DFT results

DFT-PBEsol run on rhodium (Rh) finished: near-Fermi-level density of states (DOS, window half-width ≈ 0.2 eV) = 1.291 states/eV per atom, mean Fermi velocity ⟨vF⟩ = 6.163 10⁵ m/s, Voigt–Reuss–Hill shear modulus = 177.4 GPa, VRH Young's modulus = 444.1 GPa, elastic stiffness c11 = 475.0 GPa, elastic stiffness c12 = 209.6 GPa [experimental value: shear modulus = 153 GPa, Young's modulus = 378 GPa (fcc, 293 K, dynamic), C11 = 413 GPa (fcc, 300 K), C12 = 193.5 GPa (single crystal, 300 K)]
SCAN run on B2 ZrPd finished: cell volume per atom = 18 A^3/atom
SevenNet-l3i5 (machine-learned potential) run on stannite copper cadmium tin sulfide (I-42m, #121), biaxially strained by -1.2% in the (001) plane finished: cell volume per atom = 22 A^3/atom
DFT-PBE run on hexagonal HfZrPt3Ni3 (P63/mmc, #194) finished: maximum atom-resolved spin moment = 0.000 Bohr magnetons
DFT-r2SCAN run on trigonal HfVN2 (P-3m1, #164) finished: net magnetic moment μ = 0.4 Bohr magnetons per atom
PET-OMat-S (machine-learned potential) run on rhombohedral Ti2RuFeO6 (R3, #146) finished: frequency of the lowest Γ-point optical mode (negative values denote imaginary frequencies) = 86.88 cm^-1
DFT-PBE run on cinnabar (mercury sulfide) (P3221, #154) finished: calculated Eg (direct) = 1.313 eV [experimental value: band gap = 2.0 eV (α (cinnabar, hexagonal))]
rev-vdW-DF2 run on trigonal Li2PbSnS5 (P3m1, #156) finished: density ρ = 4.475 g/cm3, avg. NN distance rNN = 2.580 Å, lattice constant a = 3.773 Å, unit cell dimension c = 15.05 Å, mean distance d_avg of the 6 nearest atoms from the Li site = 2.682 Å
DFT-PBEsol run on Zn10SSe8Te (Cm), -3% biaxial strain in the (001) plane, other dimensions held finished: avg. NN distance rNN = 2.378 Å, minimum distance from Te to its nearest neighbors = 2.521 Å, distance from Te to its farthest first-shell neighbor = 2.553 Å
DFT-r2SCAN run on monoclinic IrPt3Si4 (Pm, #6) finished: minimum distance from Ir to its nearest neighbors = 2.401 Å, distance from Ir to its farthest first-shell neighbor = 2.951 Å
DFT-r2SCAN run on 3R-niobium disulfide finished: near-Fermi-level density of states (DOS, window half-width ≈ 0.2 eV) = 0.847 states/eV per atom, mean Fermi velocity ⟨vF⟩ = 2.441 10⁵ m/s
revTPSS run on platinum (Pt), P = 1.5 GPa finished: cell volume per atom = 15 A^3/atom [experimental value: Pt (Fm-3m) at ambient pressure: volume = 15.08 Å³/atom (diffraction)]